Simulation summary

Within optB88-vdW, BN (P-6m2) (+3% biaxial strain in the (0001) plane, other dimensions held) is found to have a strain energy of 49.91 meV atom⁻¹ and an average in-plane normal stress (+ tensile, − compressive) of 28.32 GPa.

Within MACE-MPA-0 (machine-learned potential), TiCo2Al (P4/mmm) (+3% (110) biaxial strain, out-of-plane dimension fixed) is found to have a strain energy of 25.27 meV atom⁻¹ and an average in-plane normal stress (+ tensile, − compressive) of 10.26 GPa.

Within PET-MAD-S 1.6 (machine-learned potential), Mg2AgCd (Fm-3m) is found to have a lowest q = 0 optical phonon frequency ν_opt (minus sign if imaginary) of 79.27 1/cm.

Within DFT-PBE, CeNi2SiGe (I4mm) (shear strain of +1.12% between the [001] and [110] directions) (remark: doubtful) is found to have an electronic density of states near the Fermi level (within about 0.2 eV) of 1.362 states/eV per atom.

Within PET-OMat-S (machine-learned potential), ordered Ge0.5Si0.5O2 (Cmmm) (uniaxial strain ε = +2% along [001]) (remark: without LO-TO splitting) is found to have a highest-frequency Γ mode without LO–TO splitting of 833 1/cm.

Cs2PdI2F4 (C2/m) (uniaxial strain ε = -1% along [010]) was studied in DFT-PBE (remark: doubtful), where its hole effective mass (harmonic mean over directions) equals 0.233 m_0.

ReSSe (P-6m2) was studied in DFT-r2SCAN (remark: doubtful: it includes the strain energy of another functional's geometry), where its formation energy equals -0.18 eV atom⁻¹.

ZrMo3Fe3Sn6 (Cmm2) was studied in DFT-PBE, where its average volume per atom equals 18.5 Å³ per atom.

Bi2RuFeO6 (P4/mmm) was studied in DFT-PBEsol, where its electronic density of states near the Fermi level (within about 0.2 eV) equals 0.454 states/eV per atom, its DOS spin polarization near E_F equals -47.39 % and its largest single-site spin moment (m_max) equals 3.326 μB.

Within MACE-MPA-0 (machine-learned potential), PtNi5Ge2Si4 (Pm) (-1.5% biaxial strain in the (010) plane) is found to have a strain energy of 4.112 meV atom⁻¹ and an average in-plane normal stress (+ tensile, − compressive) of -3.577 GPa.

Within PBE+U, Na3MnO3 (P21/c) is found to have a magnetic moment of 0.00 μ_B/atom.

Within DFT-PBE, NbMoO5 (Amm2) is found to have an electronic density of states near the Fermi level (within about 0.2 eV) of 0.262 states/eV per atom, a DOS spin polarization near E_F of 3.88 % and a largest single-site spin moment (m_max) of 0.305 μB.

Within DFT-PBE, HfWRu2 (Pmmm) is found to have an electronic density of states near the Fermi level (within about 0.2 eV) of 1.052 states/eV per atom and a mean Fermi speed of 3.625 10⁵ m/s.

Hf3Co2Si3 (Cmcm) ((001)-plane biaxial strain: -1%) was studied in PW91, where its electronic density of states near the Fermi level (within about 0.4 eV) equals 0.711 states/eV per atom.

ScSbSTe2 (Pm) was studied in DFT-PBEsol, where its formation energy equals -0.77 eV atom⁻¹.

Within DFT-PBE, AgAu2Sn (R3m) is found to have an electronic density of states near the Fermi level (within about 0.2 eV) of 0.243 states/eV per atom.

Cu3Au-type Ni3Mn ((111)-plane biaxial strain: -0.5%) was studied in DFT-PBEsol, where its lattice constant a equals 3.496 Å, its ρ equals 8.979 g/cm³, its avg. NN distance r_NN equals 2.466 Å, its shortest Ni–X distance (X in the first shell) equals 2.466 Å, its maximum distance from Ni to its first-shell neighbors equals 2.478 Å and its relative change in the (111) interplanar spacing equals 0.263 %. Measurements on unstrained Ni3Mn (cP4, Pm-3m) find a = 3.58 Å.

PtPdSi2 (Pmn21) (uniaxial strain ε = +1.2% along [100]) was studied in revPBE, where its electronic density of states near the Fermi level (within about 0.2 eV) equals 0.248 states/eV per atom, its strain energy equals 0.637 meV atom⁻¹ and its uniaxial tensile stress (negative in compression) equals 1.260 GPa.

Within MS2, MgCdSn2O6 (R3) (external pressure of 4 GPa) is found to have a hole effective mass (harmonic mean over directions) of 2.179 m_0.

CdBe3Te4 (Cm) was studied in DFT-PBEsol, where its theoretical E_gap equals 1.65 eV.

Within WC, antifluorite Li2Te is found to have an average volume per atom of 22.5 Å³ per atom. Measurements on it find a volume of 22.93 Å³/atom (diffraction).

Within rev-vdW-DF2, PtMoSe2Te2 (P3m1) is found to have a theoretical E_gap of 0.00 eV.

La3Pb (Pm-3m) was studied in PBE+rVV10L, where its average volume per atom equals 32.3 Å³ per atom.

Ir3Te5Se (Cm) ((010)-plane biaxial strain: -0.8%) was studied in DFT-PBE, where its theoretical E_gap equals 0.00 eV.

Within DFT-PBE, Be3Al (P-6m2) (remark: doubtful: it includes the strain energy of another functional's geometry) is found to have a formation energy of 0.34 eV atom⁻¹.

BaFe2Se4 (P6322) was studied in DFT-PBE, where its largest single-site spin moment (m_max) equals 3.121 μB. Experimentally, BaFe2Se4 (I4/m) has an ordered moment of 2.09 μB (for Fe, at 2 K, by neutron diffraction, on a powder).

zinc-blende MgO was studied in WC (remark: doubtful: it includes the strain energy of another functional's geometry), where its energy difference ΔE with respect to the R-3m phase equals 90.13 meV atom⁻¹.

Within DFT-r2SCAN, Ba2CoMoO6 (Fm-3m) (+1% biaxial strain in the (001) plane) (remark: doubtful: the cells may differ in a second way, such as a distortion that only some of them made, so their differences needn't come from the stated change) is found to have an electronic density of states near the Fermi level (within about 0.2 eV) of 0.289 states/eV per atom, a strain energy of -7.045 meV atom⁻¹ and an average in-plane normal stress (+ tensile, − compressive) of 0.181 GPa.

Ag2NiSn (Pmmn) was studied in WC, where its electronic density of states near the Fermi level (within about 0.2 eV) equals 0.412 states/eV per atom.

ordered AlP0.5As0.5 (R3m) ((0001)-plane biaxial strain: +1%) was studied in DFT-PBEsol (remark: without LO-TO splitting), where its highest-frequency Γ mode without LO–TO splitting equals 413 1/cm.

Within PBE+U, Pr2Ni2O5 (Pbam) is found to have a lattice constant a of 5.734 Å, a unit-cell parameter b of 10.08 Å and a c of 3.949 Å.

ZrNbCSi (R3m) was studied in revTPSS, where its electronic density of states near the Fermi level (within about 0.2 eV) equals 0.729 states/eV per atom and its mean Fermi speed equals 3.171 10⁵ m/s.